[optB88-vdW] AlGa2InSb4 in P-42m (remark: without LO-TO splitting): highest-frequency Γ mode without LO–TO splitting = 285 cm⁻¹
[DFT-PBEsol] CuHfSc2 in P4/mmm, uniaxially strained by +1% along [001], zero transverse strain (remark: without LO-TO splitting): highest-frequency Γ mode without LO–TO splitting = 190 cm⁻¹
[optB88-vdW] 4H-SnS2, strained +2.25% in shear between [1-100] and [11-20] (remark: without LO-TO splitting): highest-frequency Γ mode without LO–TO splitting = 334 cm⁻¹ [measured: unstrained SnS2 (P-3m1): highest zone-centre phonon = 339 cm⁻¹ (single crystal, room-temperature far-infrared reflectivity)]
[PET-OMat-S (machine-learned potential)] Al5Ir in Pmmm: atomic volume = 15.2 Å3/atom
[MS2] W3Se2Te4 in P-6m2, -1.6% uniaxial strain parallel to [0001]: calculated band gap Eg = 0.43 eV
[SevenNet-0 (machine-learned potential)] Ga3InAs4 in Pmm2: atomic volume = 25.2 Å3/atom
[HISS] RbKLiP in P63mc (remark: doubtful: it relaxed to a cell whose proportions differ from the given one's by over 8%): calculated direct gap Eg,dir = 1.174 eV, orientationally averaged effective hole mass (harmonic average) = 0.979 m₀, shear modulus (VRH average) = 6.71 GPa, Young's modulus (Voigt–Reuss–Hill average) = 16.76 GPa, elastic tensor component C11 = 32.96 GPa, elastic tensor component C12 = 18.30 GPa
[DFT-PBEsol] ZnSnSrSb2 in Cmc2_1, cell parameters taken from BaSnZnSb2: average nearest-neighbor distance ⟨dNN⟩ = 2.950 Å, mean distance d_avg of the 11 nearest atoms from the Sr site = 3.643 Å
[hybrid DFT (HSE06)] Co2NiSiGe in P-6m2, at 6 GPa: atomic volume = 11.5 Å3/atom
[hybrid DFT (HSE06)] GeP2 in Pa-3, at 8 GPa (remark: without LO-TO splitting): highest-frequency Γ mode without LO–TO splitting = 522 cm⁻¹
[DFT (LDA)] Mg3SSe2 in Immm, at 5 GPa: calculated direct gap Eg,dir = 1.958 eV
[HISS] PtNiTe10 in C2/m: atomic volume = 28.9 Å3/atom
[r²SCAN+D3(BJ)-ATM] MgCaBaTe3 in Cmcm (remark: doubtful: it includes the strain energy of another functional's geometry): ΔEf = -1.68 eV/atom
[hybrid DFT (HSE06)] GaInCa2N2 in P4mm, at 6 GPa: electronic density of states near the Fermi level (within about 0.2 eV) = 0.105 states/eV per atom
[DFT (r2SCAN)] Sc4PdNi2Cu in R-3m, +0.5% biaxial strain in the (10-10) plane: cell parameter along the c axis = 22.35 Å, density ρ = 5.843 g/cm³, average nearest-neighbor distance ⟨dNN⟩ = 2.760 Å, minimum first-shell coordination distance d_min of Cu = 2.760 Å, distance from copper to the furthest atom in its first coordination sphere = 2.776 Å, relative change in the (10-10) interplanar spacing = -0.455 %
[DFT (r2SCAN)] Ga2Cu2TeSe3 in C2 (remark: doubtful: the differences between the cells may be largely numerical noise or rounding): average linear CTE at 300 K = 9.367 ×10⁻⁶ K⁻¹